First-principles data

PbTi2ZrO6 in Fm-3m, at 8 GPa by GGA-PBEsol => spin polarization ratio near the Fermi energy 40.18 %
YbNiIn2 in Cmcm, -3% uniaxial strain along [010] by r2SCAN meta-GGA => volume 20 Å³ per atom; vs experiment: unstrained YbNiIn2 (Cmcm): volume 21.08 Å³/atom (diffraction)
magnesium zirconium titanium oxide (Mg2ZrTiO6) in R3, +1.2% (11-20) biaxial strain by r2SCAN meta-GGA (remark: doubtful) => CBM effective mass 4.13 m_0
MnMoIr6 in P-6m2, spins parallel by rMS-RPBEl => theoretical energy band gap 0.0 eV
cubic antiperovskite SnCa3O, +0.75% (110) biaxial strain by HSE06 hybrid DFT => volume 23 Å³ per atom; vs experiment: unstrained SnCa3O (Pm-3m): volume 22.59 Å³/atom (diffraction)
W-Pt compound W3Pt in Pm-3n by HSE06 hybrid DFT => mean density of states in a window of roughly ±0.2 eV centred on EF 0.667 states/eV per atom
CdLi2SiS2Se2 in Pm by GGA-PBEsol => CBM effective mass 0.23 m_0
Pb2Ti2O5 in P4/mmm by GGA-PBEsol (remark: without LO-TO splitting) => highest-frequency Γ mode without LO–TO splitting 534 cm⁻¹
SrNa4Te2F2 in P4/mmm, under 4 GPa pressure by HSE06@PBE => theoretical energy band gap 0.9 eV
K2Zr2O5 in C2/m by DFT-LDA (remark: doubtful: it includes the strain energy of another functional's geometry) => E_f -3.0 eV per atom
La-Fe compound LaFe in Cmcm, fixed LaPd cell by GGA-PBEsol => mean density of states in a window of roughly ±0.2 eV centred on EF 1.410 states/eV per atom, ⟨vF⟩ 2.102 10⁵ m/s, spin polarization ratio near the Fermi energy -46.14 %, maximum atom-resolved spin moment 1.859 Bohr magnetons
21H-SiC in P3m1 by HSE06 hybrid DFT => theoretical direct gap Eg,dir 3.712 eV; vs experiment: SiC (3C, F-43m): smallest direct gap 6.0 eV (298 K)
CS2 in Cmce by DFT-LDA (remark: doubtful: it relaxed to a cell whose proportions differ from the given one's by over 8%) => theoretical energy band gap 2.2 eV
Sr-Ag-Sn compound SrAg2Sn2 in Pmmn by DFT-LDA (remark: doubtful) => mean density of states in a window of roughly ±0.2 eV centred on EF 0.470 states/eV per atom
Co-Cu-Pt-Ni compound Co3CuPtNi3 in Fmmm by GGA-PBEsol => mean density of states in a window of roughly ±0.4 eV centred on EF 1.281 states/eV per atom, spin polarization ratio near the Fermi energy -66.26 %, maximum atom-resolved spin moment 1.710 Bohr magnetons
lanthanum osmium cadmium carbide (LaOs2Cd2C) in P4/mmm by DFT-LDA => volume 17 Å³ per atom
cobalt silver silicide (Co2AgSi4) in R-3m by DFT-LDA => theoretical energy band gap 0.0 eV
Al4GaN2Sb3 in R3m by HSE06 hybrid DFT => theoretical energy band gap 0.0 eV
Li3AcSb2 in P-3m1 by GGA-PBEsol => theoretical direct gap Eg,dir 0.625 eV
K-Al compound K2Al3 in I4/mmm by HLE16 => harmonic mean of the directional hole effective masses 0.889 m_0
Fe-Mn-Pt-Ni compound Fe3Mn2Pt4Ni3 in P2/m by GGA-PBEsol (remark: not the ground state) => average of the 12 shortest interatomic distances from the Mn site 2.608 Å
Cu-Au-In compound CuAuIn in Imma by PET-OMat-S (machine-learned potential) => incompressibility 81 GPa
ScZr4Tl5 in P4/mmm by PET-OMat-S (machine-learned potential) => G_VRH 37.53 GPa, E_VRH 97.16 GPa, c11 125.3 GPa, c12 46.20 GPa, c13 62.96 GPa, c33 114.2 GPa
MnPtS2 in R-3m by HSE06 hybrid DFT => maximum atom-resolved spin moment 2.380 Bohr magnetons